Mg4ZnCd3Hg4 (space group P-43m) by MS-PBEl => average DOS within approximately ±0.4 eV of the Fermi level 0.374 states/eV per atom
BeCu₂GeTe₄ (space group I4̄) by DFT-PBEsol => bulk modulus 59 GPa
V₂RhC (space group R3̄m) by PET-OMat-S (machine-learned potential) => bulk modulus 229 GPa
zircon-type yttrium orthovanadate by DFT (LDA) => formation enthalpy -3.4 eV per atom
LaScNi₂ (space group Amm2) by DFT-PBEsol => V/N 19 Å³/atom
Y₄Sc (space group I4/m), with the lattice vectors of La₄Sc by DFT-PBEsol => ρ0λ along c 10.70 10⁻¹⁶ Ω m²
ScCuSnS₃ (space group Ama2) by DFT-HSE06 => calculated smallest direct gap 2.035 eV
Mg₂YAg (space group F4̄3m) by HSEsol => average DOS within approximately ±0.2 eV of the Fermi level 0.446 states/eV per atom, mean Fermi velocity ⟨vF⟩ 5.383 10⁵ m/s
Zr₄GaSi (space group I422) by DFT-PBEsol => lowest optical phonon frequency at Γ (imaginary shown as negative) 113.0 cm⁻¹, phonon-limited basal-plane resistivity at room temperature 33.34 micro-ohm cm, c-axis ρe-ph at room temperature 18.06 micro-ohm cm, EPC constant λ 0.354, mean free path of electrons at room temperature 5.017 nm
SrTe₂ (space group C2/c) by TASK => calculated VBM–CBM gap 0.7 eV
Sc₂HfZrN₂O₄ (space group C2) by DFT-HSE06 => calculated VBM–CBM gap 3.5 eV
Ga₂NAs (space group P4̄m2), +4.5% shear deformation between [110] and [001] by DFT-r2SCAN => lowest optical phonon frequency at Γ (imaginary shown as negative) 68.64 cm⁻¹
PbCd₂S₃ (space group Imm2), under uniaxial strain of +4.5% in the [001] direction by HISS => calculated VBM–CBM gap 2.6 eV
α-gallium(III) oxide (space group R3̄c), under uniaxial strain of +3% in the [11̄00] direction by DFT-r2SCAN => lowest optical phonon frequency at Γ (imaginary shown as negative) 150.3 cm⁻¹, relative permittivity εr (electronic contribution, averaged over directions) 4.054, isotropically averaged refractive index n(λ → ∞) 2.013; vs measured: Ga2O3 (R-3c): refractive index 2.01 (film, 269 nm, at 633 nm, spectroscopic ellipsometry); unstrained Ga2O3 (α, corundum, R-3c): electronic permittivity 3.69
HfMnAu₄ (space group C2/m), +3% shear deformation between [010] and [100] by DFT-PBEsol => magnetic moment per atom 0.7 μB per atom
Fe₃Cu₄Ga (space group P4/mmm) by optB88-vdW => calculated VBM–CBM gap 0.0 eV
Sr₂Sc₂Si₂PN₅ (space group P1) by DFT-PBEsol => ε(0) 19
BeGePAs (space group I2₁2₁2₁) by DFT-r2SCAN (remark: without LO-TO splitting) => highest optical phonon frequency at Γ 568 cm⁻¹
Ta₂WNb₂ (space group I4mm) by DFT-HSE06 => average DOS within approximately ±0.2 eV of the Fermi level 0.980 states/eV per atom
indium germanate (space group Fd3̄m) by r2SCAN+D3(BJ)-ATM => ε(0) 19
Ta₅Al (space group Cmmm) by MS-PBEl => formation enthalpy -0.1 eV per atom
beryllium telluride (space group F4̄3m), under uniaxial strain of -0.75% in the [110] direction by GFN1-xTB (tight binding) => V/N 21 Å³/atom
SnCdTe2 (space group P3m1), +1.5% biaxial strain in the (0001) plane by DFT-HSE06 => calculated smallest direct gap 0.408 eV
Ta₂Nb₂CN (space group Imm2) by BEEF-vdW (remark: doubtful: it includes the strain energy of another functional's geometry) => formation enthalpy -0.6 eV per atom
Ba4Hf3SnO12 (space group P4/mmm) by M06-2X => calculated smallest direct gap 8.606 eV
ordered Sr₁.₇₅Ca₀.₂₅P (space group R3m) by rev-vdW-DF2 => V/N 41 Å³/atom
CdGaSbTe (space group R3m), ε_biax = +2.25% in the (0001) plane, all other strains zero by B3PW91 => calculated smallest direct gap 0.544 eV, strain energy Es 8.940 meV atom⁻¹, average in-plane stress (σxx + σyy)/2 (tensile > 0) 2.230 GPa
GaAlSb2 (space group C2/m) by DFT-PBEsol (remark: without LO-TO splitting) => highest optical phonon frequency at Γ 324 cm⁻¹
AlIn3O4Cl4 (space group Fmm2) by HSE06+D3(BJ) => formation enthalpy -1.8 eV per atom
Y2ZnAl (space group P4/mmm) by DFT-PBEsol (remark: without LO-TO splitting) => highest optical phonon frequency at Γ 238 cm⁻¹
Cd₂Zn₂S₃Te (space group R3m), (0001) plane strained biaxially by -2% by DFT (LDA) => strain energy Es 6.575 meV atom⁻¹, average in-plane stress (σxx + σyy)/2 (tensile > 0) -2.307 GPa
Ti₆PdPt (space group Pm3̄) by PET-OMat-S (machine-learned potential) => bulk modulus 144 GPa